First-principles data

According to r²SCAN, the (100) FePt4Pd4 surface (No. 139) (8.2 Å film) has an average DOS within approximately ±0.2 eV of the Fermi level of 0.889 states/eV per atom, a spin polarisation in the vicinity of the Fermi level of -22.33 % and a maximum site-projected spin moment of 3.585 Bohr magnetons.

According to PBEsol, a substitutional tungsten impurity at the silicon site (W_Si) in MgCu2SiSe4 (No. 31) (1 in 4) has a substitution energy E_sub of 2.59 eV.

According to HSE06, Sc2Ti2MoAl3 (No. 22) has a V/N of 17.3 A^3/atom.

At the r²SCAN+rVV10+SOC level, a substitutional niobium impurity at the tantalum site (Nb_Ta) in Zr3TaS8 (No. 166) (1 in 4) shows a substitution energy E_sub of 0.08 eV.

According to optB88-vdW, Ga6N2As3Sb (Pmm2) has an average DOS within approximately ±0.4 eV of the Fermi level of 0.087 states/eV per atom.

At the PBEsol level, a neutral Zr vacancy (14-fold site) in Zr3IrN (Cmcm) (30-atom cell, from the pure elements) shows an energy of formation of 4.23 eV.

According to HSE06, a neutral helium interstitial defect (He_i) in La2MoO6 (No. 14) (36-atom cell) has a calculated width of the largest electronic gap close to E_F of 3.942 eV and a calculated energy of the lowest unoccupied state relative to the highest occupied state of 3.942 eV. In experiments on undoped La2MoO6 (I-42m), the band gap is 3.65 eV (powder, absorption edge from reflection spectrum).

According to r²SCAN+rVV10, trirutile-type nickel tantalate has a maximum site-projected spin moment of 1.686 Bohr magnetons. Experiment gives it an ordered moment of 1.6 μB (for Ni, 1.5 K, neutron powder diffraction).

According to LAK, the (100) surface of CsAlTe2 (I4/mcm) (9.0 Å film) has a valence band maximum below the vacuum level of 5.47 eV.

At the SCAN0 level, a neutral lithium interstitial defect (Li_i) in NiTeO4 (No. 74) (24-atom cell) (remark: not the ground state; doubtful: the moment doesn't fit the electron count, so bands are partly filled on this k-mesh) shows a calculated width of the largest electronic gap close to E_F of 1.836 eV, a calculated energy of the lowest unoccupied state relative to the highest occupied state of 0.000 eV, a net spin magnetisation per cell of 8.75 Bohr magnetons and a maximum site-projected spin moment of 1.753 Bohr magnetons.

According to HSE06, the (100) surface of Sr2CoWO6 (I4/m) (8.3 Å film) (remark: not the ground state; doubtful: this k-mesh is coarse for a metal) has an E_vac − E_CBM of 3.59 eV.

At the SCAN+rVV10 level, ordered Hf0.2Zr0.8Se1.4Te0.6 (No. 156) shows a formation energy of -1.34 eV per atom.

At the PET-OMAD-S (machine-learned potential) level, the (10-10) Ti2ZnAl3 surface (No. 194) (13.3 Å film) shows a surface formation energy of 1.75 J/m2.

According to PBEsol, a substitutional germanium impurity at the tin site (Ge_Sn) in Ba2ZnSn (No. 11) (1 in 8) has a substitution energy E_sub of 0.29 eV.

At the PBEsol level, ordered Zr0.5Ti0.5NH (No. 99) shows a V/N of 10.3 A^3/atom.

At the r²SCAN+rVV10 level, the (010) BaCF surface (No. 12) (8.7 Å film) shows an E_vac − E_CBM of 1.00 eV.

At the HSE06 level, a neutral phosphorus monovacancy (V_P) (9-fold site) in ScRu6P4 (No. 187) (33-atom cell) shows an average DOS within approximately ±0.4 eV of the Fermi level of 0.398 states/eV per atom.

At the r²SCAN+D3(BJ) level, the (100) Pd4Au3Al surface (No. 139) (10.2 Å film) shows a work function Φ of 5.05 eV.

At the r²SCAN level, a substitutional sodium impurity at the niobium site (Na_Nb) in niobium monosulfide (No. 164) (1 in 18) shows an average DOS within approximately ±0.4 eV of the Fermi level of 0.545 states/eV per atom.

At the PBEsol level, N substituting for C (next to 3 Mo and 3 Ti) in Ti2MoC2Si (P-6m2) (1 in 16) shows an average DOS within approximately ±0.4 eV of the Fermi level of 0.431 states/eV per atom.

According to LDA, the (11-20) LiBa2CuP2 surface (No. 187) (6.4 Å film) has a valence band maximum below the vacuum level of 3.13 eV.

According to HSE06, the (100) surface of Zn4STe3 (I-42m) (8.8 Å film) has a calculated min. direct gap of 1.502 eV.

At the HSE06 level, LaScAl2 (No. 123) shows an average DOS within approximately ±0.4 eV of the Fermi level of 0.431 states/eV per atom, an isotropic shear modulus μ (Hill approximation) of 39.44 GPa, an E_Hill of 97.99 GPa, a C11 of 80.07 GPa, a C12 of 56.21 GPa and a C13 of 47.45 GPa.

According to PBEsol, a (110)-oriented film of CaSc4Pd5 (about 9 Å thick (on the ordered crystal's own axes), with La for the outermost Ca) has an average DOS within approximately ±0.2 eV of the Fermi level of 0.644 states/eV per atom.

At the vdW-DF-cx level, MoCo2Ni (No. 139) shows an average DOS within approximately ±0.4 eV of the Fermi level of 1.200 states/eV per atom.

According to HISS, a (11-20)-oriented film of palladium diselenide (about 8 Å thick, with Sn for the outermost Pd) (remark: doubtful) has a work function Φ of 4.40 eV.

According to PBEsol0+SOC, Se substituting for Sn in SnS2 (I41/amd) (1 in 8) has a calculated width of the largest electronic gap close to E_F of 2.175 eV and a calculated energy of the lowest unoccupied state relative to the highest occupied state of 2.175 eV. When undoped SnS2 (P-3m1) is measured, the band gap is 2.28 eV (single crystal, XPS and inverse photoemission).

At the PBEsol level, Sc3Ni2Ga (No. 123) shows a formation energy of -0.56 eV per atom.

According to r²SCAN, the (110) InGa2Sb3 surface (No. 36) (4.3 Å film) has a calculated min. direct gap of 1.769 eV.

According to PBEsol, the (001) Fe2Pt2Ni5 surface (No. 12) (12.5 Å film) has a mean nearest-neighbour distance of 2.448 Å, a slab thickness between the outermost nuclei of 10.31 Å and a minimum nearest-neighbour distance of 2.405 Å.

At the r²SCAN level, the (110) MnFe2CoNi2 surface (No. 123) (5.2 Å film) shows a net spin moment of 2.18 μB/atom.

At the r²SCAN level, Ta2Mo4BC3 (No. 38) shows an average DOS within approximately ±0.4 eV of the Fermi level of 0.512 states/eV per atom.